DFT results

orthorhombic ordered In0.25Ga0.25Al0.5Sb in Amm2, neutral Ga antisite on the Al site (Ga_{Al}) (site 2 of 2), periodic cell with 32 atoms by HSE06 -> computed maximum bandgap in the neighbourhood of the Fermi energy 1.053 eV, computed energy of the lowest unoccupied state relative to the highest occupied state 1.053 eV
Cs2VBr6 in Fm-3m, In substituting for V, 1 in 4 by N12-SX (remark: doubtful) -> computed maximum bandgap in the neighbourhood of the Fermi energy 1.271 eV
monoclinic ScIn2N3 in Cc, Mg on the In site (Mg_{In}) (site 2 of 2), 1 in every 12 substituted by HISS (remark: doubtful: the run may have ended in a false, metastable or unconverged electronic or spin state) -> computed maximum bandgap in the neighbourhood of the Fermi energy 2.078 eV, computed energy of the lowest unoccupied state relative to the highest occupied state 0.000 eV, largest local magnetic moment (spin contribution) 0.249 μ_B
α-quartz GeO2 in P3121, Pt substituting for Ge, 1 in 9 by AM05 (remark: doubtful) -> computed maximum bandgap in the neighbourhood of the Fermi energy 1.447 eV [lab value: undoped GeO2 (hexagonal, quartz type, P3121): band gap = 6.6 eV]
ZnO in F-43m, Ge substituting for Zn, 1 in 16 by r2SCAN -> computed maximum bandgap in the neighbourhood of the Fermi energy 0.776 eV, computed energy of the lowest unoccupied state relative to the highest occupied state 0.435 eV [lab value: undoped ZnO (zinc blende, F-43m): band gap = 3.27 eV]
ZrSnS3Se in Pmn21 by r2SCAN+D3(BJ) -> computed maximum bandgap in the neighbourhood of the Fermi energy 0.324 eV, computed energy of the lowest unoccupied state relative to the highest occupied state 0.324 eV
orthorhombic ordered Ga0.75Al0.25P0.5Sb0.5 in Pmm2, neutral Ga antisite on the Al site (Ga_{Al}), periodic cell with 32 atoms by HSE06 -> computed maximum bandgap in the neighbourhood of the Fermi energy 0.920 eV, computed energy of the lowest unoccupied state relative to the highest occupied state 0.920 eV
tetragonal Ca4BiTe2Br in I4/mmm, Sb on the Te site (Sb_{Te}), 1 in every 10 substituted by PBEsol -> computed maximum bandgap in the neighbourhood of the Fermi energy 0.880 eV, computed energy of the lowest unoccupied state relative to the highest occupied state 0.000 eV
triclinic Mg2Cu4Si2S2SbTe5 in P1, near configuration by PBEsol -> computed maximum bandgap in the neighbourhood of the Fermi energy 0.508 eV, computed energy of the lowest unoccupied state relative to the highest occupied state 0.000 eV
two-layer pseudowollastonite (calcium metasilicate) by HSE06+SOC -> computed maximum bandgap in the neighbourhood of the Fermi energy 6.559 eV, computed energy of the lowest unoccupied state relative to the highest occupied state 6.559 eV
chalcopyrite ZnSiAs2 in I-42d, Ru substituting for Si, 1 in 8 by BEEF-vdW -> computed maximum bandgap in the neighbourhood of the Fermi energy 0.432 eV, computed energy of the lowest unoccupied state relative to the highest occupied state 0.432 eV [lab value: undoped ZnSiAs2 (I-42d): band gap = 1.7 eV]
LiSrBi in Pnma, neutral Bi vacancy, 24-atom cell by HSE06 -> computed maximum bandgap in the neighbourhood of the Fermi energy 0.485 eV, computed energy of the lowest unoccupied state relative to the highest occupied state 0.019 eV, net spin magnetization integrated over the cell 1 μ_B, largest local magnetic moment (spin contribution) 0.051 μ_B